DFT results

Compound, Symmetry, Case, Theory, Computed electronic band gap [eV], expt.
2H-lead(II) iodide, -, +1.5% biaxial strain in the (0001) plane, GW (G0W0@PBE), 3.05, unstrained PbI2 (P-3m1): band gap 2.6 eV (300 K)
hexagonal yttria, P6/mmm, started as P-62m, GW (G0W0@PBE), 3.49, "Y2O3 (cubic, Ia-3): band gap 5.6 eV"
Zn2SnGeO6, R3, -1.5% biaxial strain in the (0001) plane, HSE06@PBE, 3.03, -
tungsten disulphide, -, "nanosheet, on the lattice of WSe2", PBE0@PBE, 1.96, -
GeSi2N4, P21/m, "+3% biaxial strain in the (001) plane, other dimensions held", HSE06@PBE, 4.53, -
PbCl2-type calcium fluoride, -, -, DFT (PBE), 7.45, "CaF2 (fluorite, Fm-3m): band gap 12.2 eV (low temperature)"
rhombohedral Hf2Zr2N3, R3m, "-2.25% biaxial strain in the (10-10) plane, other dimensions held", AM05, 0.00, -
rhombohedral ordered In0.5Al0.5P, R3m, -1.2% uniaxial strain along [11-20], HSE03, 1.65, "In0.5Al0.5P (alloy, F-43m): smallest direct gap 2.69 eV (film, 5 K)"